{"compound": "Hf3Zn11", "space_group": "Immm", "method": "r²SCAN", "mean atomic volume [Å^3/atom]": 15.5}
{"compound": "RbPO3", "space_group": "P212121", "method": "r²SCAN", "mean atomic volume [Å^3/atom]": 16.6, "measured": "RbPO3 (P21/c): volume 16.50 Å³/atom (diffraction)"}
{"compound": "Zr2IrPtGeAs", "space_group": "P21/m", "method": "r²SCAN+D4", "mean atomic volume [Å^3/atom]": 16.8}
{"compound": "Bi2S5", "space_group": "P-1", "method": "r²SCAN+rVV10", "mean atomic volume [Å^3/atom]": 24.3}
{"compound": "Ti3W5Ru2", "space_group": "P4/mmm", "method": "r²SCAN", "mean atomic volume [Å^3/atom]": 15.3}
{"compound": "zvyagintsevite (Pd3Pb)", "method": "r²SCAN", "mean atomic volume [Å^3/atom]": 16.9, "measured": "volume 16.16 Å³/atom (diffraction)"}
{"compound": "MgZr2SnO6", "space_group": "P21/c", "method": "r²SCAN+rVV10", "mean atomic volume [Å^3/atom]": 13.1}
{"compound": "silver gallium oxide (AgGaO2)", "space_group": "I-42d", "method": "r²SCAN+rVV10", "mean atomic volume [Å^3/atom]": 13.3, "measured": "AgGaO2 (Pna21): volume 13.59 Å³/atom (293 K, diffraction)"}